Simulation summary

| Crystal | Space group | Case | Theory | Remark | Result | measured |
|---|---|---|---|---|---|---|
| RhPd₄ | R3̄m, No. 166 | neutral nitrogen interstitial, 35-atom host supercell | r²SCAN+SOC | - | density of electronic states g(E) within roughly 0.4 eV on either side of the Fermi level 1.544 states/eV per atom | - |
| Mo₃RuN₄ | P6̄m2, No. 187 | manganese on the molybdenum site (site 4 of 4), 5.56% Mn substitution | r2SCAN meta-GGA | - | density of electronic states g(E) within roughly 0.4 eV on either side of the Fermi level 0.460 states/eV per atom; spin polarisation in the vicinity of the Fermi level 3.53 %; largest on-site spin moment 3.547 μ_B | - |
| MoNi2Si2 | P4/mbm | neutral Si vacancy, 30-atom cell | HSE06 hybrid DFT | - | density of electronic states g(E) within roughly 0.4 eV on either side of the Fermi level 0.362 states/eV per atom | - |
| LaYBC₂ | I4mm, No. 107 | neutral lanthanum on the yttrium site, 25-atom host supercell | HSE06 hybrid DFT | - | density of electronic states g(E) within roughly 0.4 eV on either side of the Fermi level 0.220 states/eV per atom | - |
| Ti₃Mn₅In | Imm2, No. 44 | - | DFT (PBEsol) | - | density of electronic states g(E) within roughly 0.4 eV on either side of the Fermi level 0.962 states/eV per atom | - |
| 2H Cu₃Al martensite | - | - | r2SCAN meta-GGA | - | density of electronic states g(E) within roughly 0.4 eV on either side of the Fermi level 0.300 states/eV per atom | - |
| NbIr₇ | Fm3̄m, No. 225 | ruthenium on the iridium site (next to 12 Ir), site fraction 1/28 | HSE06 hybrid DFT | - | density of electronic states g(E) within roughly 0.4 eV on either side of the Fermi level 0.545 states/eV per atom | - |
| ordered Ta₀.₇₅Nb₀.₂₅Co₂ | P3m1, No. 156 | copper on the cobalt site (site 3 of 4), site fraction 1/24 | DFT (PBEsol) | - | density of electronic states g(E) within roughly 0.4 eV on either side of the Fermi level 1.406 states/eV per atom; spin polarisation in the vicinity of the Fermi level -4.69 %; largest on-site spin moment 0.636 μ_B | - |
| Ti₃Ta₄SiC₄ | P3m1, No. 156 | hafnium on the tantalum site (site 1 of 4), site fraction 1/16 | r2SCAN meta-GGA | - | density of electronic states g(E) within roughly 0.4 eV on either side of the Fermi level 0.417 states/eV per atom | - |
| Sn₃Ge₇Si₂ | C2, No. 5 | neutral vacancy on the germanium sublattice (site 6 of 6), 36-atom host supercell | HSE06 hybrid DFT | - | density of electronic states g(E) within roughly 0.4 eV on either side of the Fermi level 0.148 states/eV per atom | - |
| Mg8LaAg4 | I4/mmm | neutral La vacancy, 52-atom cell | SCAN | - | density of electronic states g(E) within roughly 0.4 eV on either side of the Fermi level 0.484 states/eV per atom | - |
| Y4C2Te | P21/m | neutral Te vacancy, 28-atom cell | DFT-LDA | - | density of electronic states g(E) within roughly 0.4 eV on either side of the Fermi level 0.610 states/eV per atom | - |
| Mg₃RuZn₈ | P3m1, No. 156 | tin on the magnesium site (next to 1 Mg, 3 Ru and 12 Zn), site fraction 1/9 | r2SCAN meta-GGA | - | density of electronic states g(E) within roughly 0.4 eV on either side of the Fermi level 0.246 states/eV per atom | - |
| LiZrMn₂Se₆ | P3̄m1, No. 164 | neutral selenium on the manganese site, 30-atom host supercell | rVV10 | - | density of electronic states g(E) within roughly 0.4 eV on either side of the Fermi level 0.518 states/eV per atom; spin polarisation in the vicinity of the Fermi level 16.47 %; total spin magnetic moment of the cell 17.41 μ_B; largest on-site spin moment 3.563 μ_B | - |
| Sc4CNSe2 | P2/m | - | r²SCAN-L | - | density of electronic states g(E) within roughly 0.4 eV on either side of the Fermi level 0.294 states/eV per atom | - |
| Zr5Pb3Sb | P63/mcm | In substituting for Pb, 1 in 12 | DFT (PBEsol) | - | density of electronic states g(E) within roughly 0.4 eV on either side of the Fermi level 0.532 states/eV per atom | - |
| SrEuCa₁₂ | R3̄, No. 148 | - | HSE06 hybrid DFT | - | density of electronic states g(E) within roughly 0.4 eV on either side of the Fermi level 1.030 states/eV per atom; spin polarisation in the vicinity of the Fermi level 8.36 %; largest on-site spin moment 7.334 μ_B | - |
| Mo7Ag | C2/m | neutral Mo-on-Ag antisite, 32-atom cell | BEEF-vdW | - | density of electronic states g(E) within roughly 0.4 eV on either side of the Fermi level 0.716 states/eV per atom | - |
| MnGa₄ | Im3̄m, No. 229 | - | r²SCAN+rVV10 | - | density of electronic states g(E) within roughly 0.4 eV on either side of the Fermi level 0.238 states/eV per atom; largest on-site spin moment 1.898 μ_B | ordered moment = 0.8 μB (for Mn, at 1.5 K, by neutron powder diffraction, on a polycrystal) |
| Ag₇In₂Ga₂Sn | Cmmm, No. 65 | cadmium on the silver site (next to 8 Ag and 4 Sn), site fraction 1/14 | BEEF-vdW | - | density of electronic states g(E) within roughly 0.4 eV on either side of the Fermi level 0.318 states/eV per atom | - |
| Sc2Al3InTe8 | C2/m | - | DFT (PBEsol) | - | density of electronic states g(E) within roughly 0.4 eV on either side of the Fermi level 0.374 states/eV per atom; mixing enthalpy with respect to Imma ScIn₂Te₄ and Imma ScAl₂Te₄ 6.353 meV atom⁻¹ | - |
| Zr₂Ti₂VN₅ | I4mm, No. 107 | - | SG4 | - | density of electronic states g(E) within roughly 0.4 eV on either side of the Fermi level 0.526 states/eV per atom | - |
| Ca₄PdPt₃In₂ | P1, No. 1 | - | r²SCAN+SOC | - | density of electronic states g(E) within roughly 0.4 eV on either side of the Fermi level 0.365 states/eV per atom | - |
| titanium(III) sulfide (Ti₂S₃) | R3̄, No. 148 | - | r²SCAN+SOC | - | density of electronic states g(E) within roughly 0.4 eV on either side of the Fermi level 0.601 states/eV per atom | - |
| SrMg₇Al₅ | Cm, No. 8 | neutral helium interstitial, 26-atom host supercell | HSE06 hybrid DFT | - | density of electronic states g(E) within roughly 0.4 eV on either side of the Fermi level 0.333 states/eV per atom | - |
| ordered Ta₀.₅Nb₀.₅Ru₂Rh | P4/mmm, No. 123 | - | optPBE-vdW | - | density of electronic states g(E) within roughly 0.4 eV on either side of the Fermi level 0.955 states/eV per atom | - |
| ScHCl | R3̄m, No. 166 | - | optB88-vdW | - | density of electronic states g(E) within roughly 0.4 eV on either side of the Fermi level 0.267 states/eV per atom | - |
| InGa₅N₅Sb | P3m1, No. 156 | neutral fluorine interstitial, 36-atom host supercell | HISS | - | density of electronic states g(E) within roughly 0.4 eV on either side of the Fermi level 0.072 states/eV per atom | - |
| ordered Sn₃SbTe₀.₅Se₁.₅ | P1̄, No. 2 | sulfur on the selenium site (site 2 of 2), site fraction 1/9 | optB88-vdW | doubtful: the cells may differ in a second way, such as a distortion that only some of them made, so their differences needn't come from the stated change | density of electronic states g(E) within roughly 0.4 eV on either side of the Fermi level 0.412 states/eV per atom | - |
| LaPt₄Zn | Cmmm, No. 65 | mercury on the zinc site, site fraction 1/6 | optB88-vdW | - | density of electronic states g(E) within roughly 0.4 eV on either side of the Fermi level 0.432 states/eV per atom | - |
| Ti₂Ru₃Ni₂Al₃ | P4mm, No. 99 | platinum on the nickel site (next to 4 Al, 4 Ni, 2 Ru and 4 Ti), site fraction 1/8 | HSE06 hybrid DFT | - | density of electronic states g(E) within roughly 0.4 eV on either side of the Fermi level 0.206 states/eV per atom | - |
| BaTiP2 | P4/nmm | - | DFT (PBEsol) | - | density of electronic states g(E) within roughly 0.4 eV on either side of the Fermi level 0.178 states/eV per atom | - |